At the HSE level, CuCd2InS4 (I-42m) shows a theoretical least direct gap of 1.46 eV. At the HSE level, manganese orthotellurate (No. 148) shows a theoretical least direct gap of 2.69 eV, a density of 5.33 g/cm³ and an energy above competing phases of 17 meV/atom. Measurements on it find a density of 5.31 g/cm³ (Mg3TeO6 type, X-ray density). At the HSE06+D3 level, Ag$_2$InAlSe$_4$ (No. 82) shows a theoretical least direct gap of 1.70 eV, a theoretical band gap with spin-orbit coupling of 1.64 eV, a density of 5.53 g/cm³ and an energy above competing phases of 0 meV/atom. At the r²SCAN level, Li$_2$MgSnS$_4$ (No. 82) shows a theoretical least direct gap of 3.01 eV. At the HSE level, Ca$_3$NBr$_3$ (No. 11) shows a theoretical least direct gap of 3.74 eV. At the HSE level, LuZnFeO$_4$ (No. 12) shows a theoretical least direct gap of 3.64 eV, a density of 7.03 g/cm³ and an energy above competing phases of 17 meV/atom. According to HSE, CaB$_2$C$_2$ (No. 140) has a theoretical least direct gap of 1.66 eV, a density of 2.70 g/cm³ and an energy above competing phases of -61 meV/atom. According to HSE, β-lithium gallate has a theoretical least direct gap of 5.09 eV. As measured, LiGaO2 (Pna21) has a band gap of 5.6 eV (orthorhombic). According to HSE, mullite-type Bi$_2$Ga$_4$O$_9$ has a theoretical least direct gap of 4.22 eV. Experimentally, it has a band gap of 2.75 eV (powder). According to HSE, Rb2Th(AsO4)2 (P21/c) has a theoretical least direct gap of 6.25 eV. According to HSE, Li2BeSiO4 (Pc) has a theoretical least direct gap of 8.39 eV. According to HSE, mazorite (barium orthophosphate) has a theoretical least direct gap of 7.03 eV.